Calculated properties

HSE06@PBE run on 3C-silicon carbide [#216], -1% uniaxial strain along [001] finished: calculated smallest direct gap = 5.754 eV; vs measured: unstrained SiC (cubic, F-43m): smallest direct gap 6.0 eV (300 K)
HSE06@PBE run on Se5S [#1], -1% uniaxial strain along [001] finished: calculated smallest direct gap = 1.959 eV
HSE06@PBE run on In4Te2SeS [P3m1], -2% biaxial strain in the (0001) plane finished: calculated smallest direct gap = 0.808 eV
HSE06@PBE run on HgZn3S4 [#156], -0.75% biaxial strain in the (0001) plane finished: calculated smallest direct gap = 1.714 eV
HSE run on Ba2HfZrO6 [#123] finished: calculated smallest direct gap = 5.059 eV
GGA-PBE run on GeSi3 [#25], at 2 GPa finished: calculated smallest direct gap = 0.589 eV
GW (G₀W₀@PBE) run on B4 magnesium selenide finished: calculated smallest direct gap = 4.058 eV; vs measured: MgSe (zincblende, F-43m): band gap 4.0 eV
GGA-PBE run on Y3InN4 [#166], -2.4% biaxial strain in the (0001) plane finished: calculated smallest direct gap = 1.286 eV
HSE06@PBE run on SnHfSi2O8 [#44], -0.8% biaxial strain in the (001) plane finished: calculated smallest direct gap = 4.896 eV
LDA run on BiAlO3 [#160] finished: calculated smallest direct gap = 2.938 eV
PBEsol0 run on InGaSe2 [#31] finished: calculated smallest direct gap = 2.361 eV
GGA-PBEsol run on indium monosulfide (InS), 2D form, +1.5% biaxial strain in its plane finished: calculated smallest direct gap = 1.738 eV
GGA-PBE run on InGaN2 [#156], at 6 GPa finished: calculated smallest direct gap = 0.365 eV; vs measured: In0.5Ga0.5N (alloy, wurtzite, P63mc): band gap 1.75 eV (film, 295 K, optical absorption)
HSE06@PBE run on In4Se3S [P3m1], -0.75% biaxial strain in the (0001) plane finished: calculated smallest direct gap = 1.256 eV
GW (G₀W₀@LDA) run on ScAlN2 [#156], +3% biaxial strain in the (0001) plane finished: calculated smallest direct gap = 3.627 eV
HSEsol run on Sc2AlGa3N6 [#8] finished: calculated smallest direct gap = 3.084 eV
PBE+D3(BJ) run on cadmium metastannate (CdSnO3) [#62] finished: calculated smallest direct gap = 0.569 eV; vs measured: band gap 3.0 eV (powder)
HSE06@PBE run on GeSi3O8 [#12], +1.5% biaxial strain in the (100) plane, other dimensions held finished: calculated smallest direct gap = 5.438 eV
rev-vdW-DF2 run on Cs2PbSnBr2Cl4 [#139] finished: calculated smallest direct gap = 1.177 eV
rVV10 run on WMo3Se2Te6 [P3m1] finished: calculated smallest direct gap = 0.327 eV
HSE06@PBE run on SnSi7C8 [#156] finished: calculated smallest direct gap = 3.492 eV
GGA-PBE run on cubic perovskite barium titanium oxide, +1.2% biaxial strain in the (001) plane finished: calculated smallest direct gap = 1.840 eV; vs measured: unstrained BaTiO3 (Pm-3m): band gap 3.41 eV (thermal gap from high-temperature equilibrium conductivity (above 600 C), conductivity minimum vs PO2)
HSE06@PBE run on CaZnO2 [#156], at 0.5 GPa finished: calculated smallest direct gap = 3.175 eV
GGA-PBEsol run on Sn2CO2 [#119], at 6 GPa finished: calculated smallest direct gap = 0.355 eV
HSE06@PBE run on rock-salt strontium telluride [#225] finished: calculated smallest direct gap = 3.320 eV; vs measured: smallest direct gap 3.6 eV (optical spectroscopy)
HSE run on beta-LaSc3B4O12 [#155] finished: calculated smallest direct gap = 6.602 eV
GGA-PBE run on Pb2SSe [C2/m] finished: calculated smallest direct gap = 0.281 eV; vs measured: PbS0.5Se0.5 (alloy, Fm-3m): band gap 0.33 eV (300 K)
PBE+D3(BJ) run on WMoSe4 [#164], +1.5% biaxial strain in the (0001) plane, other dimensions held finished: calculated smallest direct gap = 1.171 eV; vs measured: unstrained WMoSe4 (alloy, P63/mmc): smallest direct gap 1.6 eV (80 K, reflectance)
GW (G₀W₀@PBE) run on h-boron nitride, +2.4% biaxial strain in the (0001) plane, other dimensions held finished: calculated smallest direct gap = 4.905 eV; vs measured: BN (hexagonal layered, P63/mmc): smallest direct gap 6.36 eV (film, 300 K, photocurrent excitation spectroscopy)
GW (G₀W₀@PBE) run on cubic potassium niobium oxide finished: calculated smallest direct gap = 3.094 eV
GGA-PBE run on perovskite SrTaNO2 [I4/mcm] finished: calculated smallest direct gap = 0.994 eV; vs measured: optical gap 2.1 eV (powder, diffuse reflectance onset)
GGA-PBE run on silicon dioxide (SiO2) [#141] finished: calculated smallest direct gap = 6.856 eV; vs measured: SiO2 (P42/mnm): optical gap 8.75 eV (single crystal, 290 K, optical absorption threshold)